Simulation summary

With PET-OMat-S (machine-learned potential), we obtain for GeSn10C (P3m1) a volume of 32 Å³ per atom. Calculations on thortveitite-type In2Ge2O7 (C2/m) (+1.5% biaxial strain in the (001) plane) with GGA-PBEsol yield a total energy per atom referenced to zero strain of 3.202 meV/atom and an average in-plane stress (tensile positive) of 2.609 GPa. Calculations on Ba4CaTe5 (I4/mmm) (+1.6% biaxial strain in the (110) plane) with HSE yield a volume of 43 Å³ per atom. With HSE12s, we obtain for CeIrSi3 (I4mm) (on the lattice of LuIrSi3) a D(E) averaged from about 0.2 eV below to about 0.2 eV above E<sub>F</sub> of 0.445 states/eV per atom. With GGA-PBEsol, we obtain for TiAuZnSi (Pmmm) a transverse acoustic velocity v<sub>T</sub> in polycrystalline form of 2.527 km s⁻¹ and a Debye temperature derived from elastic moduli of 342.4 K. With r²SCAN, we obtain for Hf<sub>2</sub>NbV<sub>5</sub>S<sub>12</sub> (P1) (biaxial ε<sub>∥</sub> = +3.6%, (001) plane) a total energy per atom referenced to zero strain of 18.75 meV/atom and an average in-plane stress (tensile positive) of 3.804 GPa. With SG4, we obtain for ordered W<sub>0.75</sub>Mo<sub>0.25</sub>Ta<sub>2</sub> (Immm) a D(E) averaged from about 0.4 eV below to about 0.4 eV above E<sub>F</sub> of 0.944 states/eV per atom and an energy of mixing ΔE<sub>mix</sub> (reference states: WMo<sub>3</sub> and WTa<sub>3</sub>, both in space group Fm-3m) of -40.69 meV/atom. Calculations on VPt<sub>5</sub> (Cmmm) with HSE yield a D(E) averaged from about 0.2 eV below to about 0.2 eV above E<sub>F</sub> of 0.565 states/eV per atom, a spin polarization near the Fermi level of 23.31 % and a max. atomic spin moment m<sub>s</sub> of 1.900 μ_B. Calculations on Pt2CuAl5 (Pm) with GGA-PBEsol yield a volume of 15 Å³ per atom. With r²SCAN, we obtain for Na<sub>2</sub>PbCdCl<sub>6</sub> (R3) ([1-100] axis strained uniaxially by +0.5%) a unit-cell edge length a of 7.013 Å, a lattice parameter c of 18.82 Å, a ρ of 3.605 g/cm3, a mean distance to the closest neighbouring atom of 2.691 Å, a minimum first-shell coordination distance d<sub>min</sub> of Na of 2.734 Å and a longest Na–neighbour distance in the first coordination sphere of 2.874 Å. With r²SCAN, we obtain for Ca2H2O2ClBr (P3m1) a static ε<sub>r</sub> of 7. With MACE-MPA-0 (machine-learned potential), we obtain for HfCoZn (Cmcm) a volume of 15 Å³ per atom. With HSE, we obtain for Pt<sub>2</sub>AgAu<sub>5</sub> (I4/mmm) (remark: without LO-TO splitting) an ω<sub>max</sub>(Γ) of 169 cm⁻¹. Calculations on ordered BiSe<sub>0.5</sub>S<sub>0.5</sub> (R3m) with HSE yield a lowest zone-centre optic mode frequency (negative when imaginary) of -40.24 cm⁻¹. With BEEF-vdW, we obtain for Ag<sub>2</sub>ZnGa (Cmmm) (remark: without LO-TO splitting) an ω<sub>max</sub>(Γ) of 161 cm⁻¹. With PET-OMat-S (machine-learned potential), we obtain for CoNiIn2 (P4/mmm) a lowest zone-centre optic mode frequency (negative when imaginary) of 106.0 cm⁻¹. Calculations on CrB-type TaB (biaxial ε<sub>∥</sub> = +0.8%, (001) plane) with HSEsol (remark: without LO-TO splitting) yield an ω<sub>max</sub>(Γ) of 634 cm⁻¹. With DFT-LDA, we obtain for NiAs-type TiSe a volume of 16 Å³ per atom. Measurements on it find a volume of 17.06 Å³/atom (diffraction). Calculations on AlScGe2O7 (C2) with MACE-MPA-0+D3(BJ) (machine-learned potential) yield a formation energy per atom of -2.6 eV per atom. Calculations on SrCaO4 (C2) (+3% biaxial strain in the (001) plane, other dimensions held) with GGA-PBEsol (remark: without LO-TO splitting) yield an ω<sub>max</sub>(Γ) of 856 cm⁻¹. Calculations on Ge<sub>4</sub>C (R3m) with r2SCAN+SOC yield a volume of 18 Å³ per atom. With LDA (VWN), we obtain for ordered In<sub>0.5</sub>Ga<sub>0.5</sub>S<sub>0.75</sub>Se<sub>0.25</sub> (Cm) a theoretical band gap E<sub>g</sub> of 0.8 eV. With DFT-LDA, we obtain for RuAsSe (P2<sub>1</sub>/c) a theoretical minimum vertical band gap of 0.931 eV. With r²SCAN, we obtain for Ba<sub>2</sub>LaNbO<sub>6</sub> (R-3) (biaxial ε<sub>∥</sub> = +1.6%, (0001) plane) a unit-cell edge length a of 6.257 Å, a lattice parameter c of 14.58 Å, a ρ of 6.073 g/cm3, a mean distance to the closest neighbouring atom of 2.202 Å, a minimum first-shell coordination distance d<sub>min</sub> of Nb of 2.013 Å and a longest Nb–neighbour distance in the first coordination sphere of 2.013 Å. With DD-RSH-CAM, we obtain for cubic spinel Ge<sub>2</sub>SiN<sub>4</sub> (biaxial ε<sub>∥</sub> = +3%, (111) plane) a theoretical minimum vertical band gap of 3.083 eV. Calculations on ScGeIO<sub>6</sub> (P312) with MS1 yield a formation energy per atom of -1.4 eV per atom. With r2SCAN+SOC, we obtain for Cu<sub>3</sub>SbTe<sub>4</sub> (I-42m) a D(E) averaged from about 0.2 eV below to about 0.2 eV above E<sub>F</sub> of 0.273 states/eV per atom. Calculations on HfTa3CN3 (Pm-3m) with HSE yield a Poisson's ratio (Voigt–Reuss–Hill average) of 0.287, a longitudinal wave speed c<sub>L</sub> in a polycrystal of 6.184 km s⁻¹, a transverse acoustic velocity v<sub>T</sub> in polycrystalline form of 3.379 km s⁻¹ and a Debye temperature derived from elastic moduli of 506.4 K. Calculations on YHfAu<sub>4</sub> (P4/mmm) with r2SCAN+SOC yield a volume of 19 Å³ per atom. With HSE, we obtain for ZrV<sub>3</sub>Co<sub>2</sub> (Fmm2) (remark: doubtful: the cell and its end members may not have kept one structure) an energy of mixing ΔE<sub>mix</sub> (reference states: V<sub>2</sub>Co and Zr<sub>2</sub>Co, both in space group I4/mcm) of 45.80 meV/atom. With HSE, we obtain for Zr<sub>6</sub>Cr<sub>3</sub>Ir<sub>2</sub>Au (Cmmm) (remark: doubtful) a volume of 18 Å³ per atom. With GGA-PBEsol, we obtain for ordered Mg<sub>0.5</sub>Zn<sub>0.5</sub>Te<sub>0.25</sub>S<sub>0.75</sub> (Cm) an incompressibility of 58 GPa.